With PBE, we obtain for K2Cd2O3 in P2_1/c an energy of formation of -1.12 eV per atom.

Calculations on thallium(III) oxyfluoride (TlOF) in P4/nmm with r²SCAN yield a net moment of 0.00 μB per atom.

With HSE06, we obtain for cesium difluorophosphate (CsPO2F2) in Imma a volume of 20.3 Å³ per atom. In experiments on CsPO2F2 (Pnma), the volume is 19.26 Å³/atom (diffraction).

With r2SCAN+U fit to orders, we obtain for NiMnF6 in R-3 (transition: Curie) a Curie-Weiss temperature by the fit to orders of 60 K, a magnon bandwidth by the fit to orders of 27 meV and a spin-wave stiffness by the fit to orders of 26 meV Å². Measurements on it find a Curie-Weiss temperature of 44 K (LiSbF6 type).

Calculations on Sr2MnZrO6 in Fm-3m with r2SCAN+U yield a volume of 12.4 Å³ per atom.

Calculations on Tl3GaF6 in R-3 with PBE yield a net moment of 0.00 μB per atom.

Calculations on half-Heusler MgAgAs with HSEsol yield a density of 5.84 g/cm³.

With r²SCAN, we obtain for Hf5Mn3Ir2 in R-3m a net moment of 0.00 μB per atom.

Calculations on Zr4Rh in I4/m with r²SCAN yield an energy of formation of -0.34 eV per atom.

Calculations on MnW2O4 in I4_1/amd with r2SCAN+U yield a largest atomic moment of 4.10 μB, a magnetisation of 0.00 T and a lead of parallel spins over the best other order of -219 meV per magnetic atom.

Calculations on barium antimonate (BaSb2O6) in P-31m with r2SCANh yield an energy of formation of -2.08 eV per atom.

Calculations on RbTlNi3S4 in R3m with r2SCAN+rVV10 yield a net moment of 0.00 μB per atom.